First-principles data

BEEF-vdW run on AlZn2PdPt2Ti3 (Amm2, orthorhombic), neutral vacancy on the Pt sublattice (VPt), 27-atom cell, from the pure elements (remark: doubtful: it includes the strain energy of another functional's geometry) finished: formation energy E_f = 3.36 eV
DFT-LDA run on WMoS3Se (C2/m), sheet, 1 layer (remark: doubtful) finished: conduction band minimum below the vacuum level = 4.23 eV
DFT-LDA run on monoclinic Cu2SiS3, vanadium on the Si site, 1 in 6 finished: total magnetization of the cell = 1 μB, maximum site-projected spin moment = 1.115 μB
HSE06 hybrid DFT run on Al3InN2P2 (P3m1, trigonal), (11-20) surface plane, 3.5 Å film finished: computed E_g = 2.63 eV
r2SCAN+D3(BJ) run on Ir5Cu2 (Immm) finished: computed E_g = 0.00 eV
HSE06 hybrid DFT run on zircon-type LuVO4 (I41/amd), (100) surface, 10.5 Å film finished: surface formation energy = 0.56 J/m²
MACE-MPA-0 (machine-learned potential) run on AlIn5P2As4 (P3m1, trigonal) finished: elastic constant C44 = 22.69 GPa, Poisson's ratio (Voigt–Reuss–Hill average) = 0.315, Vickers hardness predicted by an empirical model = 3.820 GPa
HSE06 hybrid DFT run on HfBaSe3 (Cmcm, orthorhombic) finished: computed smallest direct gap = 1.204 eV
r2SCAN+SOC run on SnGeTe2 (C2), neutral Ge-on-Sn antisite (site 3 of 3), 36-atom cell, from the pure elements (remark: doubtful: it includes the strain energy of another functional's geometry) finished: formation energy E_f = 0.49 eV
HSE06 hybrid DFT run on PtLaGeSi (P21/m, monoclinic), (110) surface plane, 9.0 Å film finished: computed E_g = 0.00 eV
HISS run on YB2C2 (I4/mcm, tetragonal), Sr on the Y site (SrY), 1 in 8 finished: near-Fermi-level density of states (DOS, window half-width ≈ 0.4 eV) = 0.133 states/eV per atom
r2SCAN meta-GGA run on AuAgBa2O4 (P4/mmm, tetragonal) finished: near-Fermi-level density of states (DOS, window half-width ≈ 0.4 eV) = 0.591 states/eV per atom
LAK run on corundum-type diindium trioxide, (0001) surface plane, 9.7 Å film finished: conduction band minimum below the vacuum level = 4.36 eV [expt.: In2O3 (Ia-3): electron affinity 4.5 eV]
rev-vdW-DF2 run on ZnLaAs2 (P4/nmm, tetragonal) (remark: doubtful: it includes the strain energy of another functional's geometry) finished: heat of formation = -0.78 eV/atom
DFT (PBEsol) run on CsAcSSe (R3m), (11-20) surface, 6.7 Å film finished: conduction band minimum below the vacuum level = 1.94 eV
r2SCAN+SOC run on ordered Hf0.8Ti0.2N (I4/m, tetragonal), (001) surface plane, 6.7 Å film (remark: doubtful: it includes the strain energy of another functional's geometry) finished: surface formation energy = 1.57 J/m²
HSE06 hybrid DFT run on GaAgMg2S4 (I-42m, tetragonal), (100) surface plane, 11.4 Å film finished: computed smallest direct gap = 2.660 eV
OFR2 run on ScY5N6 (C2/m, monoclinic), In on the Y site (InY) (site 3 of 3), 1 in 15 (remark: doubtful: it includes the strain energy of another functional's geometry) finished: ΔE_sub = 4.00 eV
r2SCAN+rVV10 run on Ni2In-type CoMnGe finished: near-Fermi-level density of states (DOS, window half-width ≈ 0.4 eV) = 0.469 states/eV per atom, spin polarization P close to the Fermi level = -7.94 %, maximum site-projected spin moment = 3.635 μB [expt.: ordered moment 2.4 μB (hexagonal Ni2In-type, for Mn, NMR)]
r2SCAN meta-GGA run on HfTi2Sb (Cmcm), (001) surface, 5.9 Å film finished: mean nearest-neighbour distance = 2.774 Å, slab thickness between the outermost nuclei = 4.284 Å, shortest interatomic distance = 2.690 Å
r2SCAN meta-GGA run on Sr3Ga4 (Immm), (010) surface, 4.7 Å film (remark: doubtful: the average over energy may be far from the value at the Fermi level itself, and can even change the other way) finished: near-Fermi-level density of states (DOS, window half-width ≈ 0.2 eV) = 0.331 states/eV per atom
HSE06 hybrid DFT run on ZnIrLa (Pnma, orthorhombic), (001) surface plane, 12.3 Å film finished: computed E_g = 0.00 eV
HSE06 hybrid DFT run on Zn4BeS5 (I-4m2, tetragonal), (100) surface plane, 7.4 Å film finished: VBM depth below vacuum = 6.74 eV
r2SCAN+D3(BJ)-ATM run on In2GaAlN4 (Amm2), neutral Al vacancy, 32-atom cell, from the pure elements (remark: doubtful: it includes the strain energy of another functional's geometry) finished: formation energy E_f = 8.84 eV